Simulation summary

At the PET-OMAD-S (machine-learned potential) level, Al$_2$PSb in P3m1 (+2% biaxial strain in the (0001) plane) (remark: without LO-TO splitting) shows a top zone-centre optical mode of 397 cm^-1.

At the r²SCAN level, In$_2$SnS in I$\bar{4}$2d shows a volume of 31.1 Å^3/atom.

According to r²SCAN, CaSr$_2$InO in P4/mmm has an a-axis lattice constant of 5.316 angstrom, a c-axis lattice parameter of 4.688 angstrom, a calculated density of 4.338 g cm⁻³, an average nearest-neighbor distance ⟨d$_{NN}$⟩ of 2.710 angstrom and an average nearest-neighbor distance around Ca (CN = 2) of 2.344 angstrom.

According to HISS, YNi$_3$Ga$_2$ in Cmmm has an electronic density of states near the Fermi level (within about 0.2 eV) of 0.528 states/eV per atom.

According to PBEsol, Ac4SeS3Te2 in Cm has a ΔH$_f$ of -2.01 eV atom⁻¹.

At the r²SCAN+D3(BJ) level, chalcopyrite MgSiAs2 in I-42d (+3% biaxial strain in the (001) plane) shows a total energy per atom referenced to zero strain of 8.792 meV per atom and an average in-plane normal stress (+ tensile, − compressive) of 2.000 GPa.

At the HSE06 level, dicopper tin trisulfide (Cu$_2$SnS$_3$) in Imm2 (remark: without LO-TO splitting) shows a top zone-centre optical mode of 372 cm^-1.

According to HSE06, InGa$_2$NSb$_2$ in Cm has a ΔH$_f$ of 0.03 eV atom⁻¹.

When LaP (Fm-3m) is measured, the volume is 27.18 Å³/atom (diffraction). At the BEEF-vdW level, B1 lanthanum monophosphide shows a volume of 27.9 Å^3/atom.

In the lab, Sc2O2S (hexagonal, P63/mmc) shows a formation enthalpy of -1828 kJ/mol (298 K). At the PBEsol level, scandium oxysulphide (Sc$_2$O$_2$S) in P$\bar{3}$m1 shows a ΔH$_f$ of -3.14 eV atom⁻¹.

Experimentally, unstrained InP (zincblende, F-43m) has a thermal conductivity of 68 W/(m K) (298 K). According to PET-MAD-S 1.6 (machine-learned potential), zinc-blende InP in F-43m (+1.6% uniaxial strain along [110]) has a mean κ$_{lat}$ (T = 300 K) of 70.20 W/(m·K) and an average κ$_L$ at 300 K (isotopically pure) of 70.83 W/(m·K).

At the PBEsol level, pyrite-type ruthenium ditelluride (at 1 GPa) shows a bulk modulus B$_0$ of 137 GPa.